{"compound": "romarchite (SnO)", "system": "ultrathin sheet, 1L", "method": "optB88-vdW", "ionization energy [eV]": 5.56, "expt.": "SnO (P4/nmm): ionisation energy 4.65 eV (film, p-type, measured in air, photoelectron spectroscopy in air)"}
{"compound": "NbH", "system": "(001) surface slab, around 8 Å in thickness", "method": "PBEsol", "work function [eV]": 3.80}
{"compound": "ordered LiSe₀.₅S₀.₅", "space_group": "No. 186", "method": "PBEsol", "volume [Å³/atom]": 17.3}
{"compound": "ZrVN₂", "space_group": "No. 164", "system": "neutral interstitial carbon, 36-atom supercell, -4.5% in-plane biaxial strain, (0001)-oriented in the ordered crystal's frame, pure-element reservoirs", "method": "LDA", "remark": "doubtful: it includes the strain energy of another functional's geometry", "formation energy [eV]": 4.20}
{"compound": "Na3BN2", "space_group": "P21/c", "system": "neutral B vacancy, 24-atom cell", "method": "PBE", "net spin moment of the cell [μB]": 1, "largest spin moment on one atom [μB]": 0.453}
{"compound": "4H-SiC(101̄0) slab", "space_group": "No. 186", "system": "slab thickness 8.0 Å, H-passivated", "method": "PBE", "electron affinity [eV]": 2.27}
{"compound": "SrZrAl₂Ge₂(0 1 0) slab", "space_group": "No. 44", "system": "8.5-Å-thick slab", "method": "PET-OMAD-S (machine-learned potential)", "surface energy [J/m2]": 0.80}
{"compound": "LaYTa₂O₈", "space_group": "No. 3", "method": "PBE", "density [g/cm³]": 7.437, "mean distance to the nearest neighbour [Å]": 2.005, "lattice constant a [Å]": 5.242, "lattice constant b [Å]": 5.671, "lattice constant c [Å]": 5.427, "β of the conventional cell [°]": 96.59}
{"compound": "NaGeI₃", "space_group": "No. 11", "system": "ultrathin sheet, 2L", "method": "PBE+D3(BJ)", "electron affinity [eV]": 3.33}
{"compound": "MnFe₂Co", "space_group": "No. 156", "method": "PBEsol", "formation energy [eV/atom]": -0.01}
{"compound": "ZrSn₂S₆", "system": "ultrathin sheet", "method": "PBE", "electron affinity [eV]": 5.69}
{"compound": "Ni₃Sn(1 0 0) slab", "space_group": "No. 59", "system": "6.3-Å-thick slab", "method": "LDA", "remark": "doubtful", "density of states within about 0.2 eV of the Fermi level [states/eV per atom]": 1.174}
{"compound": "ordered CdSe₀.₅S₀.₅", "space_group": "No. 8", "method": "Stillinger-Weber (force field)", "shear modulus (Hill average) [GPa]": 36.07, "Young's modulus (Hill average) [GPa]": 89.42, "energy of mixing from CdSe and CdS in the P63mc structure [meV/atom]": 3.169, "Poisson's ratio (Hill average)": 0.239, "longitudinal speed of sound in a polycrystal [km/s]": 4.450, "transverse speed of sound in a polycrystal [km/s]": 2.605}
{"compound": "ordered In₀.₂₅Ga₀.₇₅N", "space_group": "No. 186", "system": "neutral native nitrogen interstitial, simulation box of 48 atoms", "method": "HSE06", "remark": "doubtful", "theoretical widest gap near the Fermi level [eV]": 1.421, "expt.": "In0.25Ga0.75N (alloy, P63mc): band gap 2.55 eV (film, 105 nm, 295 K, optical transmission)"}
{"compound": "ordered Mg₀.₅Zn₀.₅O", "space_group": "No. 12", "system": "neutral magnesium vacancy, simulation box of 48 atoms", "method": "HSE06+D3(BJ)", "remark": "doubtful", "net spin moment of the cell [μB]": 2}
{"compound": "BaPbCaWO6", "space_group": "I-4", "method": "r2SCAN", "mean electron effective mass [m_e]": 0.89}
{"compound": "Cs3OCl", "space_group": "P63/mmc", "method": "PBE", "volume [Å³/atom]": 38.8, "expt.": "Cs3OCl (Pnma): volume 34.30 Å³/atom (diffraction)"}
{"compound": "MnFe3", "space_group": "P-6m2", "method": "PBEsol", "density of states within about 0.2 eV of the Fermi level [states/eV per atom]": 1.198, "mean Fermi velocity [10⁵ m/s]": 3.210}
{"compound": "ScZr₂C₃", "space_group": "No. 139", "system": "neutral carbon vacancy (next to 4 Sc and 2 Zr), simulation box of 30 atoms", "method": "LDA", "density of states within about 0.4 eV of the Fermi level [states/eV per atom]": 0.295}
{"compound": "Na₃AgO", "space_group": "No. 166", "method": "PBEsol", "theoretical widest gap near the Fermi level [eV]": 0.286, "theoretical gap between filled and empty levels [eV]": 0.286}
{"compound": "RuB2", "space_group": "Pmmn", "system": "P substituting for B, 1 in 16", "method": "PBEsol", "lattice constant a [Å]": 2.892, "lattice constant b [Å]": 4.701, "lattice constant c [Å]": 4.049, "mean distance from the doped site to its 3 nearest neighbours [Å]": 2.034, "change in volume per atom [%]": 3.674}
{"compound": "Zn₂C", "space_group": "No. 58", "system": "substitutional platinum on the zinc site, sublattice concentration 1/16", "method": "r2SCAN", "remark": "doubtful: it includes the strain energy of another functional's geometry", "substitution energy [eV]": 0.49}
{"compound": "Hf₃ZrSe₆Te₂", "space_group": "No. 6", "system": "neutral selenium vacancy (site 5 of 6), 24-atom cell, chemical potentials of the pure elements", "method": "PBE", "remark": "doubtful: it includes the strain energy of another functional's geometry", "formation energy [eV]": 3.71}
{"compound": "Ga₂Al₂P₃As(0 1 0) slab", "space_group": "No. 8", "system": "9.8-Å-thick slab", "method": "PBE", "mean distance to the nearest neighbour [Å]": 2.367, "distance between the film's outermost nuclei [Å]": 8.476, "shortest distance between two atoms [Å]": 2.307}